DFT results

| compound | symmetry | system | functional | remark | result | expt. |
|---|---|---|---|---|---|---|
| Hf2SiGeO8 | Immm | - | GGA-PBEsol | - | direction-averaged hole mass mh (harmonic mean) 1.641 m_e | - |
| (11-20) δ-tungsten mononitride surface | - | 8.6 Å slab | GGA-PBEsol | - | work function 4.61 eV | WN (phase not stated): work function 5 eV (capacitor top electrode material) |
| VNbIr2O8 | Pmmm, orthorhombic | - | AM05 | - | electronic DOS in a window of about ±0.4 eV centered on the Fermi energy 0.439 states/eV per atom; DOS spin polarization near EF 25.58 %; maximum atom-resolved spin moment 0.791 μ_B | - |
| Al2AgTlF8 | I4/mmm, tetragonal | - | SevenNet-l3i5 (machine-learned potential) | - | largest normal-mode wavenumber at the simulation cell's Brillouin-zone center 667.7 cm⁻¹ | - |
| ZrOS | P213 | - | LDA | - | volume 14.9 Å³/atom | volume 15.40 Å³/atom (diffraction) |
| gamma-silicon nitride | - | - | MS2 | doubtful: it includes the strain energy of another functional's geometry | E_f -0.96 eV atom⁻¹ | formation enthalpy -776 kJ/mol (powder, oxide melt drop solution calorimetry) |
| YScAlN3 | C2/c | - | r²SCAN | - | volume 11.6 Å³/atom | - |
| (100) SnSiO4 surface | I-4, tetragonal | 10.5 Å slab | HSEsol | - | IP 9.29 eV | - |
| HfTaTi2O8 | C2/m | - | HSE | - | maximum atom-resolved spin moment 0.459 μ_B | - |
| MoTaS4 | P-3m1, trigonal | - | PBE+D3(BJ) | - | lattice constant a 3.226 Å; unit-cell parameter c 24.01 Å | - |
| Al7Pt3MoW | P312, trigonal | Ga-for-Pt substitution (site 2 of 3), 16.7% Ga substitution | GGA-PBE | - | electronic DOS in a window of about ±0.4 eV centered on the Fermi energy 0.495 states/eV per atom | - |
| Mo3TaS5Se3 | Pm, monoclinic | Cl-for-S substitution (site 3 of 5), 10% Cl substitution | GFN1-xTB (tight binding) | - | electronic DOS in a window of about ±0.4 eV centered on the Fermi energy 0.185 states/eV per atom | - |
| BiSbSeTe2 | - | nanosheet | GGA-PBEsol | - | electron affinity 4.48 eV | - |
| InScN2 | R-3m, rhombohedral | neutral vacant N site, +1.6% biaxial strain in the (0001) plane (cubic {111}), 28-atom supercell, referenced to the pure elements | LDA | doubtful: it includes the strain energy of another functional's geometry | ΔEf 3.66 eV | - |
| MoTa3Se5S3 | - | nanosheet | r²SCAN | doubtful: it includes the strain energy of another functional's geometry | E_mix (reference: Mo4Se5S3 and Ta4Se5S3 sheets of the same type) 4.551 meV atom⁻¹ | - |
| CoFeSi4 | R-3m, rhombohedral | - | r²SCAN | - | calculated VBM–CBM gap 0.00 eV | - |